DFT results

PBEsol+D3(BJ) run on cubic SnAuSb [P4̄3m] (remark: doubtful) finished: density of electronic states g(E) within roughly 0.4 eV on either side of the Fermi level = 0.348 states/eV per atom
DFT-PBEsol run on KIrO2 [P-3m1] (remark: doubtful) finished: CBM effective mass = 0.92 m₀
DFT-PBEsol run on orthorhombic ordered ScTa₀.₅Nb₀.₅O₄ [Pnc2], biaxial ε∥ = -1.2%, (001) plane finished: CBM effective mass = 1.71 m₀
DFT-PBEsol run on cubic ordered SrZr₀.₅Ti₀.₅O₃ [Fm3̄m] finished: volume = 12.9 A^3/atom
DFT-HSE06 run on orthorhombic TiSrO₃ [Amm2], fixed BaTiO₃ cell finished: CBM effective mass = 0.80 m₀ [experiment: TiSrO3 (Pm-3m): electron mass 1.5 mₑ (a cyclotron mass, at a low temperature, by quantum oscillations, on electron-doped single crystals)]
DFT-PBEsol run on orthorhombic AgAu₂Ni₃Ge₂ [Amm2] finished: volume = 14.3 A^3/atom
EAM (force field) run on Pt3Cu4 [R3m] finished: elastic modulus C44 = 42.24 GPa, VRH Poisson's ratio = 0.372, isotropic aggregate VP = 3.857 km/s, isotropic aggregate VS = 1.742 km/s, Debye temperature from elastic wave velocities = 248.6 K
DFT-PBEsol run on Pb3SnS2Se2 [Pmm2] finished: E_f = -0.51 eV per atom
PET-OMat-S (machine-learned potential) run on orthorhombic Zn₂V₅Hf₃ [Amm2] finished: Hill-averaged shear modulus GH = 33.32 GPa, Young's modulus (Voigt–Reuss–Hill average) = 91.02 GPa, VRH Poisson's ratio = 0.366, isotropic aggregate VP = 4.112 km/s, isotropic aggregate VS = 1.892 km/s, Debye temperature from elastic wave velocities = 249.7 K
DFT-PBEsol run on β-Ni₄Mo, +1.5% [110] uniaxial strain finished: theoretical electronic band gap = 0.00 eV [experiment: unstrained Ni4Mo (I4/m): band gap 0 eV (metallic, no gap)]
DFT-HSE06 run on tetragonal BiZnCaSb [I4/mmm], fixed SrZnBiSb cell finished: theoretical electronic band gap = 0.00 eV
DFT-r2SCAN run on monoclinic ordered Ga₂.₅Al₁.₅N₃As [Cm] finished: average of the 4 shortest interatomic distances from the N site = 1.974 Å